First-principles data

According to PBE, cubic perovskite lanthanum chromite (remark: not the ground state; doubtful) has a largest atomic spin magnetic moment of 2.644 μB. In experiments on LaCrO3 (Pnma), the ordered moment is 2.8 μB (powder, for Cr, neutron diffraction).
According to PBE+U, Ba₅Mn₃O₁₀ in I4/mmm has a largest atomic spin magnetic moment of 4.140 μB.
According to PBEsol, Mn2SeTe in P-6m2 (-1.2% biaxial strain in the (0001) plane) has a largest atomic spin magnetic moment of 3.942 μB.
At the PBEsol level, Cs₆NiCdO₂ in P-6m2 ((10-10) biaxial strain, ε = -1%) shows a largest atomic spin magnetic moment of 1.043 μB.